Calculated properties

Formula, Space group, Case, Theory, Remark, Theoretical energy gap [eV], lab value
Ag2 S2 Se2 Si1 Zn1, No. 42, constrained to the Ag₂CdSiS₂Se₂ lattice, DFT (LDA), -, 0.15, -
Th3P4-type trihafnium tetranitride, -, -, hybrid DFT (HSE06), -, 1.95, band gap = 2.05 eV (soft X-ray absorption and emission spectroscopy)
Rb2SeBr4, I4/mmm, +2% biaxial strain in the (110) plane, evGW0@r2SCAN, -, 4.50, -
ordered InP₀.₂₅Sb₀.₇₅, No. 38, constrained to the Ga₄PSb₃ lattice, DFT (LDA), doubtful: the gap is so narrow that the bands may be crossed or inverted, 0.04, -
Pt1 Ru4 Ti1, No. 216, constrained to the TiCo₄Pt lattice, DFT (LDA), -, 0.00, -
tetragonal SiS2, I-42d, -, DFT (PBEsol), -, 2.91, -
ordered Sr₀.₅Ca₀.₅PtGeSi₂, No. 38, -, hybrid DFT (HSE06), -, 0.00, -
Cu2 In1, No. 63, biaxially strained by +1% in the (001) plane, DFT (PBEsol), -, 0.00, -
ordered Cs₀.₅K₀.₅SbS₀.₅TeSe₀.₅, No. 1, -, TPSSh, -, 1.88, -
As3 Ga2 In4 P3, No. 25, constrained to the In₄Ga₂P₃Sb₃ lattice, hybrid DFT (HSE06), -, 0.24, -
Ti8NbVCo2, I4/mmm, "+3% biaxial strain in the (001) plane, other dimensions held", hybrid DFT (HSE06), -, 0.00, -
scheelite-type lutetium vanadate, No. 88, -, hybrid DFT (HSE06), -, 4.14, LuVO4 (I41/amd): band gap = 3.76 eV (optical absorption)
Ba₂AlNbO₆ (barium aluminum niobate), No. 47, constrained to the Pb₂AlNbO₆ lattice, DFT (r2SCAN), -, 0.63, -
BaTl2S4, Cccm, -, hybrid DFT (HSE06), -, 2.48, -
Sn2TaSb3O12, P1, -, hybrid DFT (HSE06), -, 1.49, -
ordered Sc₀.₅Al₀.₅N, No. 156, "(0001) in-plane biaxial strain of -2.4%, no out-of-plane cell relaxation", RS-DDH, -, 4.34, -